At the r²SCAN level, a (131)-oriented surface of yttrium manganese boride YMnB in #63 shows an electron work function of 2.8 eV.
At the r²SCAN level, a (11$\bar{3}$)-oriented surface of Re$_2$Fe$_3$Al$_4$ intermetallic in #12 shows an electron work function of 4.7 eV.
According to r²SCAN, a (10$\bar{1}$2)-oriented surface of CrRu$_3$ intermetallic in #194 has an electron work function of 4.3 eV.
At the r²SCAN level, a (210)-oriented surface of hafnium tungsten silicide HfWSi in #62 shows an electron work function of 4.5 eV.
According to r²SCAN, a (11$\bar{2}$0)-oriented surface of Mg$_2$TiIr$_3$ intermetallic in #164 has an electron work function of 4.5 eV.
At the r²SCAN level, an Au(110) slab in #225 shows an electron work function of 5.0 eV. Experiment gives the (110) surface of Au (Fm-3m) a work function of 5.37 eV (fcc, (110) face).
At the r²SCAN level, a (331)-oriented surface of IrGa$_2$ intermetallic in #225 shows an electron work function of 4.5 eV.
At the r2SCAN+rVV10 level, a (101)-oriented surface of La$_2$Rh$_3$Sn$_5$ intermetallic in #72 shows an electron work function of 4.1 eV.
At the rev-vdW-DF2 level, a ScTeSe$_4$(110) slab in #12 shows an electron work function of 4.9 eV.
According to RPBE, a (11$\bar{2}$1)-oriented surface of yttrium cobalt boride YCo$_3$B$_2$ in #191 (spin polarization neglected) has an electron work function of 3.8 eV.
According to r²SCAN, a (111)-oriented surface of ScPtCu$_2$ intermetallic in #123 has an electron work function of 4.2 eV.
At the r²SCAN level, a (331)-oriented surface of TaW intermetallic in #227 shows an electron work function of 4.3 eV.
According to r²SCAN, a NiGeAs(100) slab in #31 (spin polarization neglected) has an electron work function of 4.7 eV.
At the r²SCAN level, the (210) surface of Pd2ErGe in Pnma shows an electron work function of 3.9 eV.
According to vdW-DF3-opt2, the (001) surface of Ta2NbSe2S4 in Cmcm has an electron work function of 6.0 eV.
At the RPBE level, a (103)-oriented surface of Re$_2$Al intermetallic in #139 shows an electron work function of 4.9 eV.